DFT results

rhombohedral sodium niobate in R3c was studied in PBEsol, where its direction-averaged optical dielectric constant equals 5.418, its static refractive index n(0) averaged over directions equals 2.328 and its double refraction (n_e − n_o) equals -0.066.
PdCrSb2 in P-3m1 was studied in PBEsol, where its net spin moment equals 0.77 Bohr magnetons per atom.
Within PBEsol, the (110) surface of rock-salt NaCl in Fm-3m (9.9 Å film) is found to have an ionization potential of 6.20 eV. As measured, NaCl (Fm-3m) has an ionisation energy of 9 eV.
orthorhombic ordered AlP₀.₅As₀.₅ in Pmn2₁ was studied in PBEsol, where its transverse elastic wave velocity in the polycrystal equals 3.722 km s⁻¹ and its elastic Debye temperature θ_D equals 442.3 K.
Within PBE, the neutral point defect v_B in alpha-lithium metaborate (cell size N_atoms = 32) is found to have a net spin magnetisation per cell of 3 μ_B and a maximum local spin moment of 0.637 μ_B.
Within LDA, LuTiB4 in Immm (remark: doubtful: it includes the strain energy of another functional's geometry) is found to have a formation energy from the elements of -0.89 eV per atom.
The point defect Nb_W (site 1 of 2) in trigonal TaW₂Mo₂C₅ in P3m1 (substitution level 1/8) was studied in optB86b-vdW (remark: doubtful: it includes the strain energy of another functional's geometry), where its energy of substitution equals 0.31 eV.
trigonal ordered GaSe₀.₂₅S₀.₇₅ in P3m1 was studied in PBE+D3(BJ), where its length of lattice vector a equals 3.652 Å and its unit-cell parameter c equals 15.58 Å.
Within MACE-MPA-0+D3(BJ) (machine-learned potential), Mg2HgZn3O6 in C2 is found to have a Hill shear modulus of 33.01 GPa, a Hill Young's modulus E_H of 90.46 GPa, a largest normal-mode wavenumber at the simulation cell's Brillouin-zone center of 526.8 cm-1, a ΔE_mix vs. P-4m2 MgZnO₂ and P-4m2 HgZnO₂ of 5.766 meV/atom, a ν_VRH of 0.370 and an aggregate compressional wave velocity V_P of 5.237 km s⁻¹.
Within PBEsol, the point defect Hf_Nb (next to 3 C) in monoclinic Nb₄CN in P2₁/m (12.5% Hf doping) is found to have an electronic DOS in a window of about ±0.4 eV centered on the Fermi energy of 0.446 states/eV per atom.
Within r²SCAN, tetragonal TiTaRu₂ (110) in P4/mmm (slab thickness = 6.5 Å) is found to have a work function Φ of 4.65 eV.
Within PBEsol, the neutral point defect v_Se (next to 3 W) in a sheet of NbW₂S₃Se₃ (cell size N_atoms = 27) is found to have an electronic DOS in a window of about ±0.4 eV centered on the Fermi energy of 0.361 states/eV per atom.
rock-salt YBi in Fm-3m was studied in PBE, where its formation energy from the elements equals -0.92 eV per atom. Measurements on it find a formation enthalpy of -44 kcal/mol (NaCl type).
rock-salt sodium bromide in Fm-3m was studied in PBEsol, where its calculated maximum gap around the Fermi energy equals 3.917 eV and its calculated HOMO-LUMO gap equals 3.917 eV. In the lab, it shows a band gap of 7.1 eV.
Within revPBE, the point defect Ge_Ga in cubic LiPdGa₂ in Fm-3m (substitution level 1/16) (remark: doubtful: it includes the strain energy of another functional's geometry) is found to have an energy of substitution of 0.42 eV.
A two-dimensional structure of α-tin monoxide in P4/nmm (4L) was studied in r2SCAN+D3(BJ), where its cleavage energy E_cl equals 0.50 J/m^2.
The (001) surface of GeSi4 in C2/m (8.3 Å film, hydrogen-capped) was studied in HSE06@PBE, where its calculated electronic band gap equals 2.18 eV. When Si0.8Ge0.2 (alloy, amorphous) is measured, the optical gap is 1.62 eV (film, hydrogenated (a-Si1-xGex:H), glow discharge).
Within PBEsol, cubic yttrium hexaboride in Pm-3m is found to have an electronic DOS in a window of about ±0.4 eV centered on the Fermi energy of 0.124 states/eV per atom.
A sheet of BN in P-6m2 (3 layers) was studied in LDA, where its calculated electronic band gap equals 4.28 eV. Experiment gives BN (P-6m2) an optical gap of 5.83 eV (film, 1 layer, UV-vis absorption).
Within HSE06, rhombohedral Sn₃SiGeC₃ in R3m is found to have a calculated direct gap E_g,dir of 0.225 eV.
The neutral point defect v_P (site 2 of 4) in monoclinic ordered Al₀.₇₅Ga₀.₂₅P in Cm (supercell size: 32 atoms, reference: pure elements) was studied in PBE (remark: doubtful: it includes the strain energy of another functional's geometry), where its E_form equals 3.59 eV.
orthorhombic HfTiN (100) in Pmn2₁ (slab thickness = 4.7 Å) was studied in PBEsol, where its work function Φ equals 3.54 eV.
Within r²SCAN, hexagonal Zr₃Al (0001) in P6₃/mmc (slab thickness = 5.0 Å) is found to have an avg. NN distance r_NN of 2.929 Å, a separation of the film's two opposite outermost atomic planes of 2.366 Å and a shortest interatomic distance of 2.929 Å.
Within PET-OMAD-S (machine-learned potential), monoclinic Ga₂AlSb₂As in Cm is found to have a bulk modulus of 54 GPa.